First-principles data

1. AlB3N4 (space group R3m): HSE06 calculated band-gap energy 4.33 eV
2. TlAgCdS2 (space group P2/c): evGW@r²SCAN calculated band-gap energy 1.79 eV
3. C7H4F2Se (space group P21/m): HSE06+D3(BJ) calculated band-gap energy 2.05 eV
4. W2Sn3S3Se7 (space group P3m1): HSE06 calculated band-gap energy 0.00 eV
5. MgCd2Zn4Te7 (space group R3m), at 4 GPa: HSE06 calculated band-gap energy 2.04 eV
6. Rb4O8ICl3 (space group Imm2), -1% uniaxial strain along [010]: GGA-PBEsol calculated band-gap energy 1.39 eV
7. W5MoN6 (space group P3m1), +1% biaxial strain in the (0001) plane: HSE06 calculated band-gap energy 0.00 eV
8. CdZn3S2Se2 (space group Pmm2): HLE17 calculated band-gap energy 2.14 eV
9. Pd4Cd3Al (space group I4/mmm): r²SCAN calculated band-gap energy 0.00 eV
10. Zr2MnIr2CuAl2 (space group Fmm2): r²SCAN calculated band-gap energy 0.00 eV
11. PbSn2HgS4 (space group Cmmm): HSE06 calculated band-gap energy 0.00 eV
12. LaAuSb (space group P63/mmc): LDA calculated band-gap energy 0.00 eV
13. MgCdZnSe3 (space group P63mc), at 1.5 GPa: evGW0@r²SCAN calculated band-gap energy 2.53 eV
14. Li2HgGeS2Se2 (space group Fmm2), -2% biaxial strain in the (001) plane: GW (G₀W₀@HSE06) calculated band-gap energy 2.80 eV
15. BaSnO3 (space group Pm-3m), at 12 GPa: HSEsol calculated band-gap energy 3.25 eV; vs measured: BaSnO3 (perovskite, Pm-3m) at ambient pressure: band gap 3.1 eV
16. Pb5ZnSe6 (space group C2/m): SCAN+rVV10 calculated band-gap energy 0.81 eV
17. Be3HgZn3S7 (space group R3m): HSE06 calculated band-gap energy 2.47 eV
18. Mg3Zn3S2Se4 (space group P3m1): HSE06 calculated band-gap energy 2.85 eV
19. SrIr2P2 (space group I4/mmm), +3% uniaxial strain along [110], other dimensions held: SG4 calculated band-gap energy 0.00 eV
20. Sn2SeTe (space group Cm): LDA (VWN) calculated band-gap energy 0.34 eV
21. PtSn4 (space group Ccce), +1% uniaxial strain along [100]: MS-PBEl calculated band-gap energy 0.00 eV; vs measured: unstrained PtSn4 (orthorhombic PtSn4 type, Ccce): band gap 0 eV (metallic, no gap)
22. YNiSb (space group F-43m): LDA calculated band-gap energy 0.30 eV
23. Al2TaC2 (space group Immm), at 3 GPa: HISS calculated band-gap energy 0.00 eV
24. Sb2AsS2 (space group C2/m): MN12-SX calculated band-gap energy 0.85 eV
25. GeTeSe (space group P-3m1), on the lattice of PtTeSe: HSE06 calculated band-gap energy 0.00 eV
26. HfFeIr6 (space group Fm-3m): r²SCAN (remark: not the ground state) calculated band-gap energy 0.00 eV
27. R-Nb2O5 (space group C2/m): B3LYP calculated band-gap energy 4.12 eV; vs measured: Nb2O5 (phase not stated): band gap 3.4 eV (n-type)
28. Ge2N2O (space group Cmc2_1), +1% uniaxial strain along [010]: GGA-PBEsol calculated band-gap energy 2.79 eV
29. BaSrH2Br4 (space group P1), P1 order with 67% unlike pairs: rMS-RPBEl calculated band-gap energy 5.51 eV
30. Li3GaN2 (space group Ia-3), -1% biaxial strain in the (110) plane: DD-RSH-CAM+SOC calculated band-gap energy 4.54 eV; vs measured: unstrained Li3GaN2 (Ia-3): optical gap 4.15 eV (optical absorbance)
31. GaSb3S2Se2Te2 (space group Cm): B3LYP calculated band-gap energy 0.95 eV
32. InGaAl4Sb2As4 (space group C2/m): HSE06 calculated band-gap energy 0.00 eV